Simulation summary

Compound, Space group, System, expt., Functional, Remark, Result
MgZrIrIn, #216, -, -, PET-MAD-S 1.6 (machine-learned potential), -, frequency of the lowest Γ-point optical mode (negative values denote imaginary frequencies) 122.5 cm⁻¹
ordered BeMgS0.5Te1.5, #115, -, -, DFT (PBEsol), -, shear modulus (VRH average) 17.68 GPa; E_Hill 47.58 GPa; stiffness matrix element C11 85.78 GPa; stiffness matrix element C12 22.93 GPa; stiffness matrix element C13 40.67 GPa
Ir2AgZn3, #65, -, -, SOGGA, -, mean atomic volume 14 Å^3/atom
SrLi2SiTe4, I-42m, +0.8% biaxial strain in the (001) plane, -, DFT (r2SCAN), -, mean atomic volume 30 Å^3/atom
Li9NTe3, #221, -, -, hybrid DFT (HSE06), -, heat of formation -0.9 eV atom⁻¹
Sc3Zn2In, #123, -, -, SevenNet-0 (machine-learned potential), -, shear modulus (VRH average) 14.41 GPa; E_Hill 40.46 GPa; stiffness matrix element C11 82.62 GPa; stiffness matrix element C12 63.97 GPa; stiffness matrix element C13 64.67 GPa; stiffness matrix element C33 80.08 GPa
CuSnSb2, #65, -, -, DFT (r2SCAN), doubtful, average Fermi velocity 9.158 10⁵ m/s
Ga3AlN2P2, Cmm2, -, -, PET-OMAD-S (machine-learned potential), -, frequency of the lowest Γ-point optical mode (negative values denote imaginary frequencies) 123.4 cm⁻¹
ZnTe (zinc telluride), #181, under biaxial strain of -2.4% in the (11-20) plane, unstrained ZnTe (F-43m): volume 28.22 Å³/atom (diffraction), BEEF-vdW, -, mean atomic volume 27 Å^3/atom
BaNiSn2, R-3m, -, -, DFT (PBEsol), -, mean atomic volume 26 Å^3/atom
Fe2CuAl3, #123, "uniaxially strained by +1.5% along [110], zero transverse strain", -, DFT (LDA), -, density of states within about 0.2 eV of the Fermi energy 0.830 states/eV per atom; spin polarization near the Fermi level -18.81 %; maximum atom-resolved spin moment 0.142 μ_B
BiSbSe3, #160, external pressure of 3 GPa, -, HSE06+D3(BJ), doubtful: the gap is so narrow that the bands may be crossed or inverted, calculated E_gap 0.1 eV